r2SCAN meta-GGA predicts that Ge₄Mo₃N₉ [Pm] has a theoretical band-gap energy of 0.00 eV. G0W0 with spin-orbit coupling gives Y₂Ti₂O₅S₂ [I4/mmm] a theoretical band-gap energy of 2.56 eV. When it is measured, the band gap is 1.9 eV (Ruddlesden-Popper type layered perovskite, tetragonal, powder, UV-vis diffuse reflectance spectroscopy). DD-RSH-CAM with spin-orbit coupling predicts that NaBaBr3 [Pnma] has a theoretical band-gap energy of 7.17 eV. r2SCAN meta-GGA predicts that Sn3SbO8 [Immm] has a theoretical band-gap energy of 0.00 eV. r2SCAN meta-GGA predicts that ordered Ba₀.₅Ca₀.₅Ga₂ [P6/mmm] has a theoretical band-gap energy of 0.00 eV. HSE06 hybrid DFT gives Bi₂In₃Sb₄S₁₂Cl₃ [C2/m] a theoretical band-gap energy of 1.98 eV. r2SCAN meta-GGA predicts that half-Heusler MgCuSb [F-43m] has a theoretical band-gap energy of 0.00 eV. r2SCAN+rVV10 gives CuAu-ordered In₀.₅Al₀.₅As a theoretical band-gap energy of 1.24 eV. r2SCAN meta-GGA gives Zr₃B₄S [P6̄m2] a theoretical band-gap energy of 0.00 eV. r2SCAN meta-GGA predicts that Pb3Sb4O9 [R3c] has a theoretical band-gap energy of 2.41 eV. DD-r2SCANH with spin-orbit coupling gives Cs2Al2OSe3 [P-1] a theoretical band-gap energy of 5.13 eV. HSE06 hybrid DFT predicts that AuSbTe [P2₁3] has a theoretical band-gap energy of 0.00 eV. DD-r2SCANH with spin-orbit coupling predicts that BiVO₄ [Pnc2] has a theoretical band-gap energy of 3.66 eV. r2SCAN meta-GGA predicts that tetragonal garnet CaGeO₃ has a theoretical band-gap energy of 3.43 eV. r2SCANh predicts that Ca2Hg2Ti3GeO12 [P21/c] has a theoretical band-gap energy of 3.48 eV. r2SCAN meta-GGA gives RuSi₇ [R3̄] a theoretical band-gap energy of 0.10 eV. r2SCAN+rVV10 gives In₂TiS₅ [C2/m] a theoretical band-gap energy of 1.05 eV. HSE06 hybrid DFT predicts that NF₃ [P3̄] has a theoretical band-gap energy of 8.82 eV. G0W0 with spin-orbit coupling gives ordered Sr₄BeGe₀.₅Si₂.₅B₂O₁₄ [P2] a theoretical band-gap energy of 7.75 eV. DD-r2SCANH gives vaterite CaCO₃ (C2 model) a theoretical band-gap energy of 9.38 eV. HSE06 hybrid DFT gives Cs₃TaO₂(O₂)₂ [Fmm2] a theoretical band-gap energy of 5.01 eV. HSE06 hybrid DFT gives RuS₂ [Pbca] a theoretical band-gap energy of 2.15 eV. When RuS2 (Pa-3) is measured, the band gap is 1.4 eV. HSE06 hybrid DFT predicts that TlPO3 [Pnma] has a theoretical band-gap energy of 5.20 eV. vdW-DF3-opt2 gives Nb₂In₂CS₂ [R3̄m] a theoretical band-gap energy of 0.00 eV.